[rigid-ion Morse (force field)] MgZnO2 (space group P-6m2), -0.8% uniaxial strain along [0001] (remark: without LO-TO splitting): maximum zone-center phonon frequency (no LO-TO splitting) = 645 cm⁻¹
[MACE-MPA-0 (machine-learned potential)] Al2PAs (space group R3m, No. 160) (remark: without LO-TO splitting): maximum zone-center phonon frequency (no LO-TO splitting) = 396 cm⁻¹
[r2SCAN meta-GGA] AcH2 (space group Fm-3m, No. 225), -0.75% [111] uniaxial strain (remark: without LO-TO splitting): maximum zone-center phonon frequency (no LO-TO splitting) = 950 cm⁻¹
[PET-OMat-S (machine-learned potential)] GeSiO4 (space group Cmmm, No. 65), biaxially strained by -2% in the (001) plane (remark: without LO-TO splitting): maximum zone-center phonon frequency (no LO-TO splitting) = 876 cm⁻¹
[PET-MAD-S 1.6 (machine-learned potential)] Tl3AsSe3 (space group R3m, No. 160) (remark: without LO-TO splitting): maximum zone-center phonon frequency (no LO-TO splitting) = 236 cm⁻¹
[DFT (PBE)] TiSnO4 (space group Cmmm, No. 65) (remark: without LO-TO splitting): maximum zone-center phonon frequency (no LO-TO splitting) = 740 cm⁻¹
[MACE-MPA-0 (machine-learned potential)] Ba2PbSnO6 (space group P4/mmm, No. 123) (remark: without LO-TO splitting): maximum zone-center phonon frequency (no LO-TO splitting) = 636 cm⁻¹
[optB88-vdW] AsPS3 (space group C2/m, No. 12) (remark: without LO-TO splitting): maximum zone-center phonon frequency (no LO-TO splitting) = 431 cm⁻¹
[DFT-LDA] Pb3Sb (space group Pm) (remark: without LO-TO splitting): maximum zone-center phonon frequency (no LO-TO splitting) = 90 cm⁻¹
[DFT (PBEsol)] hR3-CaSi2, biaxially strained by -2.4% in the (0001) plane (remark: without LO-TO splitting): maximum zone-center phonon frequency (no LO-TO splitting) = 439 cm⁻¹ [experiment: unstrained CaSi2 (layered Zintl phase, R-3m): highest zone-centre phonon 415 cm⁻¹ (powder, Raman spectroscopy)]
[MACE-MPA-0 (machine-learned potential)] CaZrFe4 (space group F-43m, No. 216) (remark: without LO-TO splitting): maximum zone-center phonon frequency (no LO-TO splitting) = 232 cm⁻¹
[r2SCAN+SOC] half-Heusler YPtSb, biaxially strained by +2% in the (001) plane (remark: without LO-TO splitting): maximum zone-center phonon frequency (no LO-TO splitting) = 187 cm⁻¹
[MACE-MPA-0 (machine-learned potential)] YScP2 (space group P4/mmm, No. 123) (remark: without LO-TO splitting): maximum zone-center phonon frequency (no LO-TO splitting) = 325 cm⁻¹
[DFT (PBE)] NiAs-type AlP, +1% (0001) biaxial strain, out-of-plane dimension fixed (remark: without LO-TO splitting): maximum zone-center phonon frequency (no LO-TO splitting) = 431 cm⁻¹
[DFT (PBE)] cubic ZrO2 (space group Fm-3m), at 4 GPa (remark: without LO-TO splitting): maximum zone-center phonon frequency (no LO-TO splitting) = 562 cm⁻¹ [experiment: ZrO2 (monoclinic, P21/c) at ambient pressure: highest zone-centre phonon 753 cm⁻¹ (powder, Raman spectroscopy)]
[optB88-vdW] NbP (space group I4_1md, No. 109), at 7.5 GPa (remark: without LO-TO splitting): maximum zone-center phonon frequency (no LO-TO splitting) = 401 cm⁻¹ [experiment: NbP (non-centrosymmetric body-centred tetragonal (NbAs type), I41md) at ambient pressure: highest zone-centre phonon 389.2 cm⁻¹ (single crystal, 300 K, polarized micro-Raman)]
[MACE-MPA-0 (machine-learned potential)] AlGeSiO6 (space group P2) (remark: without LO-TO splitting): maximum zone-center phonon frequency (no LO-TO splitting) = 1028 cm⁻¹
[PET-MAD-S 1.6 (machine-learned potential)] Ge3Si7 (space group R3m, No. 160) (remark: without LO-TO splitting): maximum zone-center phonon frequency (no LO-TO splitting) = 495 cm⁻¹ [experiment: Ge3Si7 (alloy, Fd-3m): highest zone-centre phonon 499 cm⁻¹ (film, Raman)]
[DFT-LDA] Rb2BaZnF6 (space group P4/mmm) (remark: without LO-TO splitting): maximum zone-center phonon frequency (no LO-TO splitting) = 599 cm⁻¹
[MACE-MPA-0 (machine-learned potential)] ZrFeH2 (space group Cmmm, No. 65) (remark: without LO-TO splitting): maximum zone-center phonon frequency (no LO-TO splitting) = 1414 cm⁻¹
[PET-OMat-S (machine-learned potential)] CoSe (space group P6_3/mmc, No. 194) (remark: without LO-TO splitting): maximum zone-center phonon frequency (no LO-TO splitting) = 224 cm⁻¹
[DFT-LDA] SnBiSbTe4, isolated sheet (remark: without LO-TO splitting): maximum zone-center phonon frequency (no LO-TO splitting) = 167 cm⁻¹
[DFT (PBEsol)] CaF2 (space group Fm-3m), -2.4% biaxial strain in the (001) plane (remark: without LO-TO splitting): maximum zone-center phonon frequency (no LO-TO splitting) = 349 cm⁻¹ [experiment: unstrained CaF2 (fluorite, Fm-3m): highest zone-centre phonon 320 cm⁻¹ (Raman spectroscopy)]
[PET-MAD-S 1.6 (machine-learned potential)] GaAlSe3 (space group C2/m, No. 12) (remark: without LO-TO splitting): maximum zone-center phonon frequency (no LO-TO splitting) = 331 cm⁻¹
[EAM (force field)] Zr2CoCu (space group Pm, No. 6) (remark: doubtful: it relaxed to a cell whose proportions differ from the given one's by over 8%; without LO-TO splitting): maximum zone-center phonon frequency (no LO-TO splitting) = 268 cm⁻¹
[PET-OMat-S (machine-learned potential)] RuNi (space group P4/mmm, No. 123), under uniaxial strain of +3% in the [100] direction, other dimensions fixed (remark: without LO-TO splitting): maximum zone-center phonon frequency (no LO-TO splitting) = 212 cm⁻¹
[DFT (PBEsol)] white tin (Sn) (remark: without LO-TO splitting): maximum zone-center phonon frequency (no LO-TO splitting) = 139 cm⁻¹ [experiment: highest zone-centre phonon 126.6 cm⁻¹ (β-Sn, Γ5 mode, zero-pressure value of fit to pressure data, Raman spectroscopy)]
[PET-OMAD-S+D3(BJ) (machine-learned potential)] WMoS2Te2 (space group P-6m2, No. 187), -0.5% [0001] uniaxial strain (remark: without LO-TO splitting): maximum zone-center phonon frequency (no LO-TO splitting) = 426 cm⁻¹
[DFT (PBE)] SrZrO3 (space group Pm-3m, No. 221), at 5 GPa (remark: without LO-TO splitting): maximum zone-center phonon frequency (no LO-TO splitting) = 582 cm⁻¹
[PET-OMat-S (machine-learned potential)] CuGaO2 (space group Pna2_1, No. 33) (remark: without LO-TO splitting): maximum zone-center phonon frequency (no LO-TO splitting) = 654 cm⁻¹ [experiment: CuGaO2 (rhombohedral delafossite, R-3m): highest zone-centre phonon 729 cm⁻¹ (Raman spectroscopy)]
[DFT (PBE)] InGaN2 (space group P3m1, No. 156) (remark: without LO-TO splitting): maximum zone-center phonon frequency (no LO-TO splitting) = 619 cm⁻¹
[EAM (force field)] L10 CoPt (space group P4/mmm, No. 123) (remark: without LO-TO splitting): maximum zone-center phonon frequency (no LO-TO splitting) = 245 cm⁻¹